DFT results

| Compound | Space group | System | Method | Remark | Result | measured |
|---|---|---|---|---|---|---|
| AlCu | #221 | - | r2SCAN meta-GGA | - | electronic DOS in a window of about ±0.2 eV centered on the Fermi energy 0.285 states/eV per atom; mean carrier speed at the Fermi energy 9.000 10⁵ m/s | - |
| Mo3Cu | P2/m | - | optB88-vdW | - | computed energy gap 0.00 eV | - |
| AsGa₃P₂ | #156 | under biaxial strain of +3% in the (0001) plane | PBEsol+D3(BJ) | - | strain-induced change in total energy 20.92 meV/atom; average in-plane stress (tensile positive) 5.125 GPa | - |
| Bi₂Rh | #12 | - | r2SCAN meta-GGA | - | Γ-point frequency of the computational cell's topmost phonon branch 130.3 cm-1 | - |
| AsB₂P | #115 | P = 12 GPa | HSE06 hybrid DFT | - | computed minimum direct energy gap 1.945 eV | - |
| TiSi4C5 | I-4 | - | DFT-LDA | doubtful: it includes the strain energy of another functional's geometry | formation energy from the elements -0.17 eV per atom | - |
| InMgSc₂ | #47 | - | HSE06 hybrid DFT | without LO-TO splitting | highest optical phonon frequency at Γ 254 cm-1 | - |
| HgV2O6 | Amm2 | - | B3LYP | - | computed energy gap 3.09 eV | - |
| BLiO₂ | #15 | - | MGGAC | - | computed energy gap 6.87 eV | BLiO2 (P21/c): optical gap = 7.56 eV (vacuum-UV transmission cutoff) |
| C₂V₂Zr | #71 | - | SevenNet-l3i5 (machine-learned potential) | - | average volume per atom 12.4 A^3/atom | - |
| Cl₆RbV | #216 | - | r2SCAN meta-GGA | - | computed minimum direct energy gap 1.029 eV | - |
| AgPd₂Sc | #123 | - | PET-OMat-S (machine-learned potential) | - | average volume per atom 16.7 A^3/atom | - |